First-principles data

According to PET-OMat-S (machine-learned potential), CaCu5-type Co5La [P6/mmm, hexagonal] (-0.8% isotropic strain within the (11-20) plane) has an atomic volume of 14.4 Å³/atom. As measured, unstrained Co5La (P6/mmm) has a volume of 14.96 Å³/atom (diffraction). According to DFT (PBEsol), TiHfN2 [P-6m2, hexagonal] (-2% isotropic strain within the (11-20) plane) has a density of states N(E) averaged over approximately EF ± 0.2 eV of 0.239 states/eV per atom, an E(ε) − E(0) of 17.39 meV/atom and an average in-plane normal stress (+ tensile, − compressive) of -13.66 GPa. At the DFT (PBEsol) level, a 2D slab of ZrHfS2Se2 (both in-plane lattice constants changed by +2%) shows an E(ε) − E(0) of 7.783 meV/atom and a mean in-plane 2D stress (positive = tensile) of 1.642 N/m. According to DFT (r2SCAN), Ti3ZrO8 [P-4m2, tetragonal] has an E_f of -3.45 eV atom⁻¹. According to DFT (LDA), WHfO5 [I4mm, tetragonal] (remark: doubtful: it includes the strain energy of another functional's geometry) has an E_f of -2.85 eV atom⁻¹. At the r2SCAN+rVV10 level, W3MoS8 [Imm2, orthorhombic] ((010) biaxial strain, ε∥ = -3%, ε⊥ = 0) shows a calculated band gap of 1.15 eV. In the lab, Mo0.25W0.75S2 (alloy, P63/mmc) shows a band gap of 2.27 eV (1 layer, 300 K, scanning tunnelling spectroscopy). At the DFT (PBE) level, Hg2TeS [R-3m, rhombohedral] (with the lattice vectors of Ga2TeS) shows a mean distance to the closest neighbouring atom of 2.759 Å and a mean distance between the mercury site and the 6 closest atoms of 2.807 Å. At the SevenNet-l3i5 (machine-learned potential) level, LiNbO3-type SnMnO3 (remark: without LO-TO splitting) shows a highest phonon wavenumber at q = 0 (without LO–TO splitting) of 627 cm-1. At the rev-vdW-DF2 level, CuSbSe2 [Immm, orthorhombic] shows a density of states N(E) averaged over approximately EF ± 0.2 eV of 0.195 states/eV per atom. According to HSE06@PBE, stibiocolumbite (SbNbO4) (-1% isotropic strain within the (001) plane) has a calculated Eg (direct) of 4.080 eV. As measured, unstrained SbNbO4 (Pna21) has a band gap of 3.1 eV (powder). At the MACE-MPA-0 (machine-learned potential) level, Ti3CaO6 [P4/mmm, tetragonal] shows an atomic volume of 11.7 Å³/atom. At the MACE-MPA-0 (machine-learned potential) level, Ni2YSi2 [I4/mmm, tetragonal] (at a pressure of 6 GPa) shows an atomic volume of 14.5 Å³/atom. When Ni2YSi2 (I4/mmm) at ambient pressure is measured, the volume is 14.97 Å³/atom (diffraction). At the PW91 level, MnS2 [Pa-3, cubic] shows a density of states N(E) averaged over approximately EF ± 0.4 eV of 0.535 states/eV per atom, a spin polarisation near the Fermi level of -94.83 % and a highest spin moment of any atom of 1.079 μB. Experimentally, MnS2 (pyrite, Pa-3) has an ordered moment of 5 μB (for Mn). At the PET-MAD-S 1.6 (machine-learned potential) level, AgKSiF6 [F-43m, cubic] shows a Voigt–Reuss–Hill shear modulus of 11.67 GPa, a VRH Young's modulus of 32.52 GPa, an elastic stiffness c11 of 81.32 GPa, an elastic stiffness c12 of 35.42 GPa, an elastic stiffness c44 of 7.16 GPa and a ν_VRH of 0.393. According to hybrid DFT (HSE06), Pb4SSe2Te [C2/m] (-1% uniaxial strain along [010]) has a calculated Eg (direct) of 0.831 eV. According to MACE-MPA-0 (machine-learned potential), alpha-BiLi (+2.4% uniaxial deformation along [100]) (remark: without LO-TO splitting) has a highest phonon wavenumber at q = 0 (without LO–TO splitting) of 237 cm-1. At the optB88-vdW level, La2AgPbSi2 [Imm2] shows a density of states N(E) averaged over approximately EF ± 0.2 eV of 0.535 states/eV per atom. According to DFT (LDA), PdCo2 [Cmcm, orthorhombic] (moments aligned ferromagnetically) (remark: doubtful: it includes the strain energy of another functional's geometry) has an E_f of 0.11 eV atom⁻¹. According to DFT (PBE), TaLaBa2O6 [R-3, rhombohedral] has an E_f of -3.22 eV atom⁻¹. At the MACE-MPA-0 (machine-learned potential) level, Ni2Pd2Rh3 [R3m, rhombohedral] shows a frequency of the lowest Γ-point optical mode (negative values denote imaginary frequencies) of 54.61 cm-1. According to MACE-MPA-0 (machine-learned potential), Au2Ga [I4/mmm] (remark: doubtful: it relaxed to a cell whose proportions differ from the given one's by over 8%) has an elastic stiffness c11 of 88.88 GPa, an elastic stiffness c12 of 73.37 GPa, an elastic stiffness c13 of 101.5 GPa, an elastic stiffness c33 of 181.8 GPa and an elastic stiffness c44 of -1.88 GPa. According to PBE0@PBE, α-B [R-3m] (+2.4% shear strain between [1-100] and [0001]) has a calculated band gap of 2.48 eV. In the lab, unstrained B (phase not stated) shows a band gap of 1.5 eV (300 K). At the rev-vdW-DF2 level, ZnPdTaZr [P4mm, tetragonal] shows a density of states N(E) averaged over approximately EF ± 0.2 eV of 0.973 states/eV per atom and a ⟨vF⟩ of 3.471 10⁵ m/s. According to SevenNet-0 (machine-learned potential), Si5GeP8 [Pm, monoclinic] (-3% isotropic strain within the (010) plane) has an E(ε) − E(0) of 11.97 meV/atom and an average in-plane normal stress (+ tensile, − compressive) of -2.998 GPa.